Computed values

NbPdGe (space group I4mm) by AM05 → mean density of states in a window of roughly ±0.2 eV centred on EF 0.735 states/eV per atom, Fermi-surface average of vF 3.235 10⁵ m/s
Ir₂Fe₅CrN₂ (space group I4/mmm, tetragonal) by r2SCAN meta-GGA (remark: doubtful) → degree of spin polarisation around EF -53.63 %, maximum atom-resolved spin moment 2.794 μB
Mg₂SrP₂ (space group I4/mmm, tetragonal) by MACE-MPA-0 (machine-learned potential) → formation enthalpy -0.83 eV per atom
AgNaO₂ (space group C2/m, monoclinic) by SCAN → formation enthalpy -0.88 eV per atom
Au₃Sc₄ (space group R3̄m, rhombohedral) by SevenNet-l3i5 (machine-learned potential) → formation enthalpy -0.69 eV per atom
Sr3VPO8 (space group R3m) by r2SCAN+D3(BJ)-ATM → lowest zone-center optical phonon frequency (negative if imaginary) -60.30 cm^-1, average electronic part of the relative permittivity 3.308, directionally averaged long-wavelength refractive index 1.819, linear birefringence (e-ray index minus o-ray index) 0.007
BaSrSb (space group P4/nmm) by HSE06 hybrid DFT → mean density of states in a window of roughly ±0.2 eV centred on EF 1.371 states/eV per atom
AlBN₂ (space group R3m, rhombohedral), -1.5% uniaxial strain along [0001] by HSE06 hybrid DFT → calculated energy gap 4.30 eV
Al₂In₂P₃As (space group R3m, rhombohedral) by r2SCAN meta-GGA → volume 23.7 Å³ per atom
BiHg₃ClI₂ (space group Pm, monoclinic) by r2SCAN+D4+SOC → formation enthalpy -0.40 eV per atom
CuAlSe2 (space group P42/m), +2.25% biaxial strain in the (001) plane by SOGGA → strain energy 2.185 meV/atom, mean in-plane normal stress in the tension-positive convention 0.667 GPa
SiGe₅P₈ (space group Cc, monoclinic) by r2SCAN meta-GGA → average P-site bond length (3 nearest neighbors) 2.333 Å
AlGaIn₂As₄ (space group I4̄, tetragonal) by DFT (PBEsol) → volume 25.3 Å³ per atom
In4NAs2Sb (space group R3m) by HSE06 hybrid DFT → calculated energy gap 0.00 eV
Ag₂SiSe₃ (space group P2₁/c, monoclinic), on the lattice of Ag2SiS3 by r2SCAN meta-GGA (remark: without LO-TO splitting) → ω_max(Γ) 492 cm^-1
VNb₃C₂Si₂ (space group Pm, monoclinic) by r2SCAN+D3(BJ) → formation enthalpy -0.55 eV per atom
Zn₃CdMg₂Te₆ (space group P3m1, trigonal) by ωB97X → calculated energy gap 6.23 eV
InSrCsBr₆ (space group P312, trigonal), on the lattice of CsSrInCl6 by HSE06 hybrid DFT → calculated lowest direct bandgap 4.208 eV
CdLiSBr (space group P3m1, trigonal) by r2SCAN meta-GGA → calculated energy gap 2.35 eV
CrCu2Pd (space group P4/mmm) by HSE06 hybrid DFT → lowest zone-center optical phonon frequency (negative if imaginary) 143.1 cm^-1
Zr₂YB₆ (space group P6/mmm, hexagonal) by DFT (PBEsol) → C33 411.9 GPa, C44 234.8 GPa, Poisson's ratio (Hill) 0.132, polycrystalline P-wave velocity 9.352 km/s, S-wave velocity of the polycrystalline material 6.089 km/s, Debye temperature from elastic constants 904.7 K
Ni₂PdRu (space group P4/mmm, tetragonal), on the lattice of MnPdNi2 by r2SCAN+rVV10 (remark: doubtful: the cells may be in different spin or electronic states, so their differences needn't come from the stated change) → mean density of states in a window of roughly ±0.2 eV centred on EF 0.995 states/eV per atom, Fermi-surface average of vF 3.030 10⁵ m/s
HfLa₂SrO₆ (space group R3̄, rhombohedral) by r2SCAN meta-GGA → static εr 26.0
CrVO4-type VInO₄ by HSE06 hybrid DFT (remark: without LO-TO splitting) → ω_max(Γ) 978 cm^-1 [measured: highest zone-centre phonon = 918 cm⁻¹ (Raman)]
ScYLi₂Se₃S (space group Pm, monoclinic) by r2SCAN meta-GGA → formation enthalpy -1.94 eV per atom
TaNbSi3C5 (space group P3m1), at 3 GPa by r2SCAN meta-GGA → ΔV/V0 -1.398 %
VFeF6 (space group R-3) by PET-OMat-S (machine-learned potential) → volume 13.7 Å³ per atom
CoHf₂N (space group Cmcm, orthorhombic) by TM → volume 13.6 Å³ per atom
RhCu5 (space group P4/mmm) by r2SCAN meta-GGA → formation enthalpy 0.04 eV per atom
Ga₅As₄Sb (space group Imm2, orthorhombic) by r2SCAN meta-GGA (remark: without LO-TO splitting) → ω_max(Γ) 264 cm^-1
LaIr2Ga2 (space group I4/mmm) by MACE-MPA-0 (machine-learned potential) → modulus of rigidity (Hill average) 46.17 GPa, VRH-averaged elastic modulus E 121.0 GPa, C11 163.6 GPa, C12 75.79 GPa, C13 79.29 GPa, C33 160.8 GPa
Ga2PAs (space group Pmn21) by PET-OMAD-S (machine-learned potential) → lattice thermal conductivity (κxx + κyy + κzz)/3 at 300 K 27.60 W/m-K, average lattice thermal conductivity of the isotopically pure crystal at 300 K 28.12 W/m-K [measured: GaP0.5As0.5 (alloy, F-43m): thermal conductivity = 0.14 W/(cm K) (polycrystal, 273 K, Te-, Se- or Si-doped, n = 2-4e18 cm-3)]